Calculated properties

| crystal | space group | case | expt. | method | remark | result |
|---|---|---|---|---|---|---|
| (1 3 0) YCdAsSe surface | C2/m | - | - | r2SCAN+rVV10 | - | surface energy per unit area 0.7 J/m² |
| Li4CaMg2Ge2N6 | P-1 | (001) surface | - | r2SCAN | - | valence band maximum below the vacuum level 3.9 eV |
| LaZn3As3 | C2/m | - | - | r2SCAN | - | calculated density 5.95 g/cm³; energy relative to competing phases 38 meV atom⁻¹; atomization energy per atom 3.11 eV/atom; total density of states (TDOS) at EF 0.17 per eV per atom |
| ReTcTe₄ | P1̄ | - | - | vdW-DF-cx | - | average volume per atom 25 Å^3/atom |
| Zr₄BN | C2/m | - | - | r2SCAN | - | average volume per atom 17 Å^3/atom |
| KLaMgTeO₆ | I4̄ | - | - | HSEsol | - | calculated bandgap energy 4.9 eV |
| Cs4MgCl6 | R-3c | - | - | r2SCAN+rVV10 | - | bulk modulus B 18 GPa |
| ThRh₃ | Pm3̄m | - | volume 17.73 Å³/atom (diffraction) | r2SCAN | - | average volume per atom 17 Å^3/atom |
| BaAgAl₃ | I4mm | - | - | r2SCAN | - | average volume per atom 24 Å^3/atom |
| LiBaAlTe₃ | Cmcm | - | - | r2SCAN | - | average volume per atom 32 Å^3/atom |
| (1 2 1) orthorhombic CaNbO₃ surface | - | - | - | r2SCAN | - | WF 3.0 eV |
| Bi₁₂SnO₁₉ | R3 | - | - | r2SCAN+rVV10 | - | shear modulus μ 35 GPa; elastic modulus 84 GPa |
| Ba₃Pt₄Au₁₁ | P6̄2m | neutral platinum vacancy (V_Pt), Pt-rich | - | r2SCAN | - | formation energy 0.4 eV |
| ZnNiO3 | R-3 | - | - | HSE06 | - | calculated bandgap energy 2.6 eV |
| BaLaAlO4 | P212121 | - | - | r2SCAN | - | formation energy per atom -3.4 eV/atom |
| CsSrSb | Pnma | - | - | HSE06+D3 | - | formation energy per atom -0.9 eV/atom |
| Zr₂Cd₃ | R3̄m | - | - | PBEsol | - | shear modulus μ 27 GPa; elastic modulus 73 GPa |
| CaHf₂N₃ | P6₃/mmc | - | - | r2SCAN+rVV10 | - | average volume per atom 13 Å^3/atom |
| (0001) Hg₃(BF₄)₂F₄ surface | R3̄ | - | - | HSE06, as a correction to r2SCAN+rVV10 | about 2.1 eV less on a face of like energy | HSE06 ionisation potential (IP) 11.84 eV; depth of the HSE06 conduction band edge below the vacuum level at the most stable surface 8.12 eV |
| Pd₃Zn₂₃ | Pm | - | - | r2SCAN | - | formation energy per atom -0.2 eV/atom |
| ordered Ba₀.₅Sr₁.₅NBr | R3̄m | - | - | r2SCAN | - | ion-clamped dielectric constant (r²SCAN) 4.64 |
| Sr₁₀(O₂)(PO₄)₆ | P3̄ | - | - | r2SCAN | - | shear modulus μ 43 GPa; elastic modulus 109 GPa |
| Sr6Cd2As2S5 | R-3m | - | - | HSE06 | - | calculated bandgap energy 1.7 eV |
| (1 0 3) CaSiAs₂ surface | I4̄2d | - | - | r2SCAN | - | surface energy per unit area 0.7 J/m² |